Q: What does optB86b-vdW give for Ru6ZnGaSn4 in P6/mmm (remark: doubtful: it includes the strain energy of another functional's geometry)?
A: The formation enthalpy is 0.12 eV per atom.

Q: What does revTPSS give for HfFeIrGa in F-43m, cubic?
A: The density of electronic states g(E) within roughly 0.2 eV on either side of the Fermi level is 0.116 states/eV per atom.

Q: What does DFT (LDA) give for CdAlSbS in R3m?
A: The modulus of rigidity (Hill average) is 25.24 GPa, the aggregate Young's modulus Y (VRH) is 66.37 GPa, the elastic tensor component C11 is 99.48 GPa, the elastic tensor component C12 is 41.00 GPa, the elastic tensor component C13 is 36.74 GPa and the elastic tensor component C33 is 109.1 GPa.

Task: estimate the rev-vdW-DF2 result for In2SeS in R3m, rhombohedral (remark: without LO-TO splitting).
Answer: highest Γ-point phonon frequency 258 cm-1

Task: estimate the PET-OMat-S (machine-learned potential) result for K2RuClBr5 in I4mm.
Answer: volume 31.6 Å³ per atom

Q: What does hybrid DFT (HSE06) give for TaW3Mo4 in Pmmm, orthorhombic (-0.75% biaxial strain in the (100) plane)?
A: The density of electronic states g(E) within roughly 0.2 eV on either side of the Fermi level is 0.420 states/eV per atom and the average in-plane stress (σxx + σyy)/2 (tensile > 0) is -4.520 GPa.

Measurements on SnO (P4/nmm) find a band gap of 0.7 eV (indirect, optical absorption).
Q: What does hybrid DFT (HSE06) give for tin(II) oxide in Pmn21, orthorhombic?
A: The calculated bandgap is 2.09 eV.

Task: estimate the DFT-PBEsol result for GaAl2N3 in P-3m1, trigonal (at 12 GPa).
Answer: volume 8.3 Å³ per atom

Task: estimate the hybrid DFT (HSE06) result for SiGe in I212121, orthorhombic.
Answer: volume 21.4 Å³ per atom

Task: estimate the PET-OMAD-S (machine-learned potential) result for Li2ZnSiTe4 in I-42m, tetragonal.
Answer: modulus of rigidity (Hill average) 11.83 GPa, aggregate Young's modulus Y (VRH) 31.32 GPa, elastic tensor component C11 45.52 GPa, elastic tensor component C12 27.06 GPa, elastic tensor component C13 23.52 GPa and elastic tensor component C33 33.36 GPa

Experiment gives CrSe (P63/mmc) a volume of 17.97 Å³/atom (diffraction).
Task: estimate the BEEF-vdW result for NiAs-type chromium monoselenide (remark: not the ground state).
Answer: volume 19.9 Å³ per atom

Task: estimate the v2-sregTM result for Ca3AlO in Pm-3m, cubic (on the lattice of Ca3InO).
Answer: density of electronic states g(E) within roughly 0.2 eV on either side of the Fermi level 0.697 states/eV per atom

Task: estimate the hybrid DFT (HSE06) result for In3Al2PSb4 in R3m (+3% biaxial strain in the (0001) plane).
Answer: calculated min. direct gap 0.229 eV

Q: What does DFT (r2SCAN) give for B2AsSb in R3m (-3% uniaxial strain along [1-100]) (remark: without LO-TO splitting)?
A: The highest Γ-point phonon frequency is 688 cm-1.

Task: estimate the DFT-PBEsol result for MgSc2Ag in Fm-3m, cubic.
Answer: K0 69 GPa

Q: What does hybrid DFT (HSE06) give for PbSnSSe in R-3m, rhombohedral (-3% biaxial strain in the (0001) plane, other dimensions held)?
A: The calculated bandgap is 0.00 eV.